Task: estimate the r2SCAN+U result for orthorhombic CuGaO₅As (Pnma).
Answer: formation energy -1.5 eV per atom

Q: What does r2SCAN+U give for orthorhombic V₂MgO₃ (Immm)?
A: The formation energy is -2.4 eV per atom.

Task: estimate the r²SCAN result for triclinic Cu₃Si₃B₂ (P1̄) (no spin).
Answer: formation energy 0.1 eV per atom

Task: estimate the r2SCAN+rVV10 result for tellurite (tellurium(IV) oxide).
Answer: formation energy -1.1 eV per atom
Experiment gives it a formation enthalpy of -77.1 kcal/mol (tellurite).

Q: What does r²SCAN give for Ba4CaGe (Cm)?
A: The formation energy is -0.2 eV per atom.

Task: estimate the r2SCAN+rVV10 result for orthorhombic SnFeNiMgSe₄ (Cmcm).
Answer: formation energy -0.6 eV per atom

Q: What does r²SCAN give for monoclinic V₄CuO₁₀ (C2)?
A: The formation energy is -2.3 eV per atom.

Q: What does r²SCAN give for trigonal Zn₂HfMg (P3)?
A: The formation energy is -0.2 eV per atom.

Task: estimate the r²SCAN result for triclinic WAl₂O₅ (P1̄).
Answer: formation energy -2.8 eV per atom

Q: What does r2SCAN+rVV10 give for V2AlAs3 (P3m1)?
A: The formation energy is -0.5 eV per atom.

Q: What does r²SCAN give for tetragonal ordered Ba₀.₅Sr₀.₅PbCd₂O₄ (I4/mmm)?
A: The formation energy is -1.5 eV per atom.

Task: estimate the r2SCAN+rVV10 result for triclinic CdBr₂Cl₃ (P1) (no spin).
Answer: formation energy -0.7 eV per atom

Task: estimate the r2SCAN+rVV10 result for tetragonal ZnS (zinc monosulfide) (P4₂/mnm).
Answer: formation energy -0.9 eV per atom
Measurements on ZnS (F-43m) find a formation enthalpy of -206.1 kJ/mol.

Task: estimate the r²SCAN result for triclinic VCu₂O₅ (P1̄).
Answer: formation energy -1.5 eV per atom

Task: estimate the r2SCAN+rVV10 result for monoclinic Au₂SbI (C2/m).
Answer: formation energy -0.1 eV per atom

Task: estimate the r2SCAN+rVV10 result for monoclinic Ta₂S₅ (C2/m).
Answer: formation energy -1.0 eV per atom